{"compound": "ordered Hf0.5Ti0.5N", "space_group": "C2, No. 5", "method": "MS2", "remark": "doubtful: it includes the strain energy of another functional's geometry", "energy of formation [eV per atom]": -1.83}
{"compound": "Fe2Co2N", "space_group": "P4/mmm", "system": "+1.6% biaxial strain in the (001) plane", "method": "GGA-PBEsol", "density of states within about 0.2 eV of the Fermi level [states/eV per atom]": 0.920, "spin polarisation near the Fermi level [%]": -49.55, "largest spin moment on one atom [μB]": 2.400}
{"compound": "GaAl3O6", "space_group": "Cm", "method": "GGA-PBE", "computed smallest direct gap [eV]": 3.889, "measured": "GaAl3O6 (alloy, R-3c): band gap 7.88 eV (film, XPS energy-loss onset)"}
{"compound": "Cs2CrCl4", "space_group": "I4/mmm", "system": "+2% biaxial strain in the (001) plane, other dimensions held", "method": "GGA-PBEsol", "net moment [μB per atom]": 0.57}
{"compound": "HfWTe8", "space_group": "P422, No. 89", "method": "GGA-PBE", "volume [Å³ per atom]": 30.6}
{"compound": "ordered CdS0.5Se0.5", "space_group": "R3m, No. 160", "system": "under biaxial strain of +1.5% in the (0001) plane", "method": "vdW-DF", "hole mass (harmonic mean over directions) [m_e]": 0.241, "energy relative to the unstrained cell [meV/atom]": 3.085, "mean in-plane stress, positive in tension [GPa]": 1.096}
{"compound": "ordered GaSe0.5S0.5", "space_group": "P-6m2, No. 187", "method": "r2SCAN+D4", "computed smallest direct gap [eV]": 1.680}
{"compound": "hexagonal close-packed yttrium", "system": "ε_[11-20] = -0.75%, uniaxial", "method": "r²SCAN", "computed band gap [eV]": 0.00, "measured": "unstrained Y (α, P63/mmc): band gap 0 eV (a metal, no gap)"}
{"compound": "MgMnO2", "space_group": "C2/m, No. 12", "method": "r2SCAN+rVV10", "net moment [μB per atom]": 0.00}
{"compound": "Fe3Co2Pt", "space_group": "P4/mmm, No. 123", "method": "MACE-MPA-0 (machine-learned potential)", "bulk modulus [GPa]": 192}
{"compound": "ordered HfS0.5Se1.5", "system": "2D form, biaxial strain ε∥ = +3%", "method": "SCAN", "electron affinity [eV]": 4.96}
{"compound": "PbFeO2", "space_group": "P4/mmm", "method": "GGA-PBEsol", "bulk modulus [GPa]": 122}
{"compound": "BaSrZr2O6", "space_group": "Pmm2, No. 25", "method": "LDA", "volume [Å³ per atom]": 14.1}
{"compound": "KSr2AsI2", "space_group": "P-6m2", "method": "GGA-PBEsol", "remark": "without LO-TO splitting", "top optical phonon [cm⁻¹]": 176}
{"compound": "Si3C2", "space_group": "Cm, No. 8", "system": "[010] axis strained by +1.6%, remaining dimensions unchanged", "method": "GGA-PBEsol", "density of states within about 0.2 eV of the Fermi level [states/eV per atom]": 0.154}
{"compound": "KMnS2", "space_group": "C2/c, No. 15", "system": "ε_[100] = +0.8%, uniaxial", "method": "GGA-PBEsol", "largest spin moment on one atom [μB]": 1.683}
{"compound": "blue gold (AuIn2)", "system": "under biaxial strain of +0.5% in the (001) plane", "method": "GGA-PBEsol", "density of states within about 0.2 eV of the Fermi level [states/eV per atom]": 0.348, "mean Fermi velocity [10⁵ m/s]": 11.36, "energy relative to the unstrained cell [meV/atom]": 0.253, "mean in-plane stress, positive in tension [GPa]": 0.510}
{"compound": "ordered CdS0.5Te0.5", "space_group": "Cm, No. 8", "method": "r2SCAN+rVV10", "remark": "doubtful: it includes the strain energy of another functional's geometry", "energy of formation [eV per atom]": -0.61}
{"compound": "ordered Hf0.5Ti0.5Ge", "space_group": "Pmma, No. 51", "system": "under biaxial strain of +3% in the (001) plane", "method": "GGA-PBEsol", "density of states within about 0.2 eV of the Fermi level [states/eV per atom]": 0.481, "mean in-plane stress, positive in tension [GPa]": 5.245}
{"compound": "CSi2", "space_group": "P-3m1, No. 164", "system": "[11-20] axis strained by +1.5%, remaining dimensions unchanged", "method": "GGA-PBEsol", "density of states within about 0.2 eV of the Fermi level [states/eV per atom]": 0.210, "energy relative to the unstrained cell [meV/atom]": 1.892, "uniaxial stress, positive in tension [GPa]": 3.421}
{"compound": "gallium(II) telluride", "system": "2D form, +6% in-plane uniaxial strain perpendicular to the shortest lattice vector, other dimensions fixed", "method": "GGA-PBE", "ionization potential [eV]": 5.24}
{"compound": "MgPb", "space_group": "P4/mmm", "system": "+3.6% biaxial strain in the (001) plane, other dimensions held", "method": "SevenNet-0 (machine-learned potential)", "remark": "doubtful: it relaxed to a cell whose proportions differ from the given one's by over 8%", "energy relative to the unstrained cell [meV/atom]": 15.76, "mean in-plane stress, positive in tension [GPa]": 2.459}
{"compound": "MoSnN2", "space_group": "R-3m, No. 166", "system": "under 7.5 GPa", "method": "r²SCAN", "lattice constant a [Å]": 2.966, "lattice constant c [Å]": 19.48, "density [g/cm³]": 8.143, "mean distance to the nearest neighbour [Å]": 2.230, "mean distance from the Mo site to its 6 nearest neighbours [Å]": 2.077}
{"compound": "LaTiO2Se", "space_group": "P4/mmm", "method": "SevenNet-0 (machine-learned potential)", "lowest optical phonon at the zone centre (negative if imaginary) [cm⁻¹]": -253.9}